[PBEsol] intermetallic CrFe2Ru (I4/mmm, no. 139) (remark: doubtful): elastic tensor component C12 = 223.0 GPa, elastic tensor component C13 = 168.2 GPa, elastic tensor component C33 = 371.1 GPa, elastic tensor component C44 = 197.3 GPa, maximum site-projected spin moment = 1.095 Bohr magnetons, Poisson's ratio νH in the Hill approximation = 0.249
[rVV10] SnReSSe3 (Pm): average volume per atom = 24 Å3/atom
[r2SCAN+D4] ordered InSe0.5S0.5 (P-6m2, no. 187), biaxially strained by -1% in the (0001) plane: calculated lowest direct bandgap = 1.199 eV
[TASK] magnesium hafnium bismuth oxide Mg2HfBiO6 (R3, no. 146), biaxially strained by +1.2% in the (0001) plane: mean density of states in a window of roughly ±0.2 eV centred on EF = 0.484 states/eV per atom
[MACE-MPA-0 (machine-learned potential)] Hf4Fe3Co (P4/mmm): bulk modulus = 144 GPa
[AM05] intermetallic VCu2 (Cmcm, no. 63): calculated band gap = 0.0 eV
[HSE06] ordered Mg0.4Zn0.6S0.6Te0.4 (R3m, no. 160): calculated band gap = 1.6 eV
[revM11] HgCu2SiSeS2Te (Cm, no. 8), [001] axis strained uniaxially by +2%: calculated lowest direct bandgap = 5.734 eV
[PBEsol+DMFT] intermetallic Co5CuTi6 (Cmmm, no. 65), biaxially strained by -2% in the (100) plane: maximum PM-phase persistent d-shell moment = 0.409 Bohr magnetons, largest instantaneous d-shell magnetic moment = 1.638 Bohr magnetons, quasiparticle mass enhancement = 1.477
[HSE06+BSE] scheelite-type VYO4: lowest direct exciton binding energy = 1.039 eV, lowest dipole-allowed exciton energy = 3.816 eV, n(589 nm) with excitonic effects = 2.257; vs experiment: VYO4 (tetragonal, I41/amd): refractive index = 2.1 (single crystal, average index)
[CHGNet 0.3.0 (machine-learned potential)] Gd2S3-type Y2O3, at 10 GPa: average volume per atom = 12 Å3/atom; vs experiment: Y2O3 (Ia-3) at ambient pressure: volume = 14.87 Å³/atom (diffraction)
[GW (G₀W₀@HSE06)] lanthanum yttrium aluminum oxide LaYAl2O6 (P4/mmm, no. 123): calculated band gap = 5.1 eV
[r2SCAN] ordered CdSn0.5Ge0.5P1.5As0.5 (Pc, no. 7): average volume per atom = 25 Å3/atom
[PBEsol] intermetallic RuCo2Ni (Cm, no. 8), +4.5% biaxial (010) strain at constant perpendicular cell length (remark: doubtful): E_strain = 65.14 meV/atom
[LDA] SiSe2 (I-42d, no. 122), at 6 GPa: direction-averaged hole mass mh (harmonic mean) = 0.377 m_e
[rev-vdW-DF2] Te2Se (P6_3mc, no. 186), [0001] axis strained uniaxially by +1.5%: calculated lowest direct bandgap = 0.430 eV